Calculated properties

With PBEsol, we obtain for a (010)-oriented surface of ordered Cd₀.₂Zn₀.₈S₀.₈Te₀.₂ (#160) (6.0 Å thick) an ionization potential of 5.68 eV. With WC, we obtain for a (100)-oriented surface of ferroelectric orthorhombic zirconia (10.4 Å thick) (remark: doubtful: it includes the strain energy of another functional's geometry) a surface energy per unit area of 1.40 J m-2. Experimentally, ZrO2 (monoclinic, P21/c) has a mean surface energy of 3.4 J/m² (surface enthalpy, anhydrous surface, averaged over facets, calorimetry on nanoparticles). With PBE+D3(BJ), we obtain for a (100)-oriented surface of Mg₂Sn₃O₈ (magnesium tin oxide) (#12) (14.8 Å thick) (remark: doubtful: it includes the strain energy of another functional's geometry) a surface energy per unit area of 0.86 J m-2. Calculations on a freestanding sheet of ordered AlTe₀.₅Se₀.₅ with PBEsol yield a calculated band gap Eg of 1.46 eV. Calculations on ordered Mg₀.₂Zn₀.₈O (#119) with r2SCAN yield a calculated largest Eg near the Fermi energy of 1.544 eV and a calculated energy gap between occupied and unoccupied states of 1.544 eV. Measurements on Mg0.2Zn0.8O (wurtzite, P63mc) find a band gap of 3.58 eV (film, 300 K, UV-Vis transmittance and reflectance). Calculations on P_N[0] (site 1 of 5) in Ga₃Al₃N₅P (#156) (calculated in a cell of 36 atoms) with LDA yield a near-Fermi-level density of states (DOS, window half-width ≈ 0.4 eV) of 0.063 states/eV per atom. Calculations on a (001)-oriented surface of rock-salt hafnium carbide (#225) (11.5 Å thick) with PBE (remark: doubtful: it includes the strain energy of another functional's geometry) yield a surface energy per unit area of 1.75 J m-2. Measurements on HfC (phase not stated) find a mean surface energy of 1.825 J/m² (1773 K, multiphase equilibrium). Calculations on the (100) surface of Ga5As2Sb3 (Imm2) (6.3 Å film) with HSEsol yield a calculated Eg^dir of 0.877 eV. Calculations on BiSbTe₃ (#160) with PBE+D3(BJ) yield a volume per atom of 32.6 Å³ per atom. With LDA, we obtain for Ca3AsBr3 (Pm-3m) a volume per atom of 27.5 Å³ per atom. Calculations on V_Zn[0] in ordered Cd₀.₅Zn₀.₅O (#25) (+1% biaxial epitaxial strain on (100) (ordered-phase indexing), 32-atom simulation cell) with PBE yield an average displacement of first-nearest-neighbor atoms away from the defect site of 0.442 angstrom and a maximum host-atom displacement of 0.480 angstrom. Calculations on a (100)-oriented surface of YSc₂InN₄ (yttrium scandium indium nitride) (#119) (11.6 Å thick) with PBE yield an ionization potential of 3.73 eV. Calculations on V_K[0] in KHg₂ intermetallic (#74) (potassium-rich, 24 atoms/cell) with PET-OMat-S (machine-learned potential) yield an E_form of 1.00 eV. Calculations on a (010)-oriented surface of InSn intermetallic (#12) (8.5 Å thick) with PBEsol yield a workfunction of 4.03 eV. Calculations on a (110)-oriented surface of TiTaRu₂ intermetallic (#225) (6.6 Å thick) with PBEsol yield a surface energy per unit area of 2.54 J m-2. Calculations on a (001)-oriented surface of titanium dioxide(B) (#12) (12.7 Å thick) with LAK yield a calculated Eg^dir of 3.287 eV. As measured, bulk TiO2 (anatase, I41/amd) has a smallest direct gap of 3.5 eV. Calculations on a (11-20)-oriented surface of CoCu₂ intermetallic (#164) (6.2 Å thick) with EAM (force field) yield a surface energy per unit area of 1.90 J m-2. With PBEsol, we obtain for B substituting for C in a sheet of C (1 in 32) (remark: doubtful: the moment doesn't fit the electron count, so bands are partly filled on this k-mesh) a total magnetic moment per cell of 0.556 Bohr magnetons and a maximum local spin moment of 0.015 Bohr magnetons. With HSE06@PBE, we obtain for a (010)-oriented surface of α-lead fluoride (3.9 Å thick) an electron affinity of 1.98 eV. Calculations on C_Ge in wurtzite Si₀.₅Ge₀.₅ (1 out of 24) with GFN1-xTB (tight binding) yield a calculated largest Eg near the Fermi energy of 0.401 eV and a calculated energy gap between occupied and unoccupied states of 0.401 eV. Experimentally, Si0.5Ge0.5 (alloy, amorphous) has an optical gap of 1.45 eV (film, hydrogenated a-Si,Ge:H, about 50 at.% Ge, glow discharge, Tauc plot). Calculations on Mo₃ReS₄Se₄ (#6) with PW91 (remark: doubtful: it includes the strain energy of another functional's geometry) yield an enthalpy of formation of -0.63 eV/atom. Calculations on a neutral Cu vacancy in Cu2NF (P-4m2) (32-atom cell) with PBE+rVV10L yield a near-Fermi-level density of states (DOS, window half-width ≈ 0.4 eV) of 0.415 states/eV per atom. Calculations on NbCoPb intermetallic (#216) with PBE (remark: doubtful) yield a hole effective mass mh* harmonically averaged over directions of 1.358 m_0. Calculations on a (100)-oriented surface of ZrBrCl (#129) (11.6 Å thick) with PW91 (remark: doubtful: it includes the strain energy of another functional's geometry) yield a surface energy per unit area of -0.28 J m-2.